Benchmark for perovskite CaRhO3 (Pnma)

Debye temperature. Calculations give 546 K with r2SCAN meta-GGA. In the lab it is 530 K (from the heat capacity).